1. sillimanite (Al2SiO5) [Pnma]: HSE06 volume 10.4 Å³/atom [observed: volume = 10.37 Å³/atom (diffraction)]
2. rhombohedral NaBe$_{6}$Br$_{13}$ [R$\bar{3}$]: r²SCAN+rVV10 formation energy -1.11 eV/atom
3. hexagonal CsTi$_{2}$TaS$_{6}$ [P$\bar{6}$2m]: r2SCAN magnetic moment 0.01 μB/atom
4. tetragonal Fe$_{15}$Co$_{12}$Cu$_{2}$Ga$_{3}$ [P4/mmm]: r2SCAN formation energy -0.15 eV/atom